Simulation summary

compound & symmetry & case & theory & remark & result & experiment \\
\hline
rhombohedral AlGaHfMgO$_{6}$ & #146 & - & WC & doubtful & directionally averaged hole effective mass (harmonic mean) 1.874 m₀ & - \\
Ti2Co4AlIr & P4/mmm & - & DFT-PBEsol & - & D(E) averaged from about 0.2 eV below to about 0.2 eV above E$_{F}$ 0.742 states/eV per atom & - \\
orthorhombic MgCd$_{3}$O$_{4}$ (magnesium cadmium oxide) & #65 & chemically ordered, Imma & N12 & - & atomic volume 12.1 Å³ per atom & - \\
orthorhombic BrInO & #59 & - & GW (G0W0 from PBEsol) & - & calculated band-gap energy 3.61 eV & - \\
NiAgGa4 & P4/mmm & -2% uniaxial strain along [001] & PET-OMat-S (machine-learned potential) & - & E(ε) − E(0) 0.977 meV/atom; tension-positive uniaxial stress -0.900 GPa & - \\
cubic Co-Sn compound Co$_{13}$Sn$_{3}$ & #221 & - & PET-OMat-S (machine-learned potential) & - & elastic stiffness constant C$_{11}$ 149.1 GPa; elastic stiffness constant C$_{12}$ 163.6 GPa; elastic stiffness constant C$_{44}$ 85.76 GPa & - \\
AgAlTe2 & Amm2 & - & MACE-MPA-0 (machine-learned potential) & - & bulk modulus B 33 GPa & - \\
orthorhombic Ni-Cu-Ru compound NiCu$_{3}$Ru$_{5}$ & #44 & -0.5% (001) biaxial strain & DFT (r2SCAN) & - & D(E) averaged from about 0.2 eV below to about 0.2 eV above E$_{F}$ 0.925 states/eV per atom; E(ε) − E(0) 0.882 meV/atom; average in-plane normal stress (+ tensile, − compressive) -2.258 GPa & - \\
β-HgS & F-43m & -2.4% uniaxial strain along [111] & sX-LDA & - & atomic volume 25.3 Å³ per atom & unstrained HgS (F-43m): volume 25.05 Å³/atom (diffraction) \\
rhombohedral CNNaO & #160 & +2.4% (0001) biaxial strain & DFT-PBEsol & - & electron effective mass 0.66 m₀ & - \\
BaCu2TiS4 & I222 & at 4.5 GPa & DFT (LDA) & - & calculated band-gap energy 0.39 eV & - \\
trigonal Ba$_{3}$SrCo$_{2}$O$_{9}$ (barium strontium cobalt oxide) & #164 & at the lattice parameters of Ba$_{3}$SrIr$_{2}$O$_{9}$ & DFT-PBEsol & - & largest local magnetic moment (spin contribution) 1.262 μB & - \\